{"formula": "C1 Hf1 W1", "case": "(11-20)-oriented film, approximately 8 Å thick, with Ta on the outermost Hf sites", "xc": "r2SCAN meta-GGA", "calculated band gap [eV]": 0.00}
{"formula": "Al2 O5 Si1", "sg": "Cmcm, orthorhombic", "expt.": "Al2 O5 Si1 (Pnma): band gap = 9.1 eV (single crystal, XPS valence edge plus core-level electron energy loss onset)", "xc": "DFT (PBEsol)", "calculated band gap [eV]": 5.59}
{"formula": "(11-20) B1 In1 N1 Sb1 surface", "sg": "P3m1, trigonal", "case": "3.6 Å thick film", "xc": "rev-vdW-DF2", "calculated band gap [eV]": 0.47}
{"formula": "(100) Co1 Cu1 Ge2 surface", "sg": "Pmn21, orthorhombic", "case": "5.3 Å thick film", "xc": "DFT (PBE)", "calculated band gap [eV]": 0.00}
{"formula": "(111) Cl6 Cs2 Ge1 surface", "sg": "Fm-3m, cubic", "case": "11.8 Å thick film", "xc": "HSE06 hybrid DFT", "calculated band gap [eV]": 3.70}
{"formula": "Cd1 Te1", "case": "(110)-oriented film, approximately 12 Å thick, with Se on the outermost Te sites", "xc": "r2SCAN meta-GGA", "calculated band gap [eV]": 1.37}
{"formula": "(110) rock-salt SrO surface", "case": "3.6 Å thick film", "expt.": "bulk SrO (Fm-3m): band gap = 5.8 eV", "xc": "DFT-LDA", "calculated band gap [eV]": 1.93}
{"formula": "ordered Cd0.5Mg0.5S0.5Se0.5", "sg": "R3m, rhombohedral", "xc": "HSE06@PBE", "calculated band gap [eV]": 2.24}
{"formula": "Co1 Rh1", "case": "(001)-oriented film, thickness ≈ 8 Å, indexed as {10-11} in the underlying hexagonal cell, Pt substituted for the outermost Co", "xc": "r2SCAN meta-GGA", "calculated band gap [eV]": 0.00}
{"formula": "Cd5 Pb1 S3 Se2 Te1", "sg": "Cm, monoclinic", "xc": "DFT (PBEsol)", "calculated band gap [eV]": 0.66}
{"formula": "Mo1 Si6 W2", "case": "(100)-oriented film, ~12 Å slab cut parallel to {112} of the tetragonal parent structure, with As occupying the outermost Si sites", "xc": "RPBE", "calculated band gap [eV]": 0.00}
{"formula": "(0001) 2H-Ag surface", "case": "12.1 Å thick film", "expt.": "bulk Ag (Fm-3m): band gap = 0 eV (a metal, no gap)", "xc": "WC", "calculated band gap [eV]": 0.00}
{"formula": "ordered Sn0.25Si0.75O2", "sg": "C2, monoclinic", "xc": "RPBE", "calculated band gap [eV]": 3.17}
{"formula": "Fe5CoNi2", "sg": "Cmm2", "case": "(010) surface, 7.7 Å film", "xc": "DFT (PBEsol)", "calculated band gap [eV]": 0.00}
{"formula": "Cu2 In1 La1", "case": "(110)-oriented film, ca. 7 Å thick", "xc": "r2SCAN meta-GGA", "calculated band gap [eV]": 0.00}
{"formula": "AlSb", "sg": "F-43m", "case": "(110) surface, 8.8 Å film", "expt.": "bulk AlSb (zincblende, F-43m): band gap = 1.6 eV (0 K)", "xc": "DFT (PBE)", "calculated band gap [eV]": 0.79}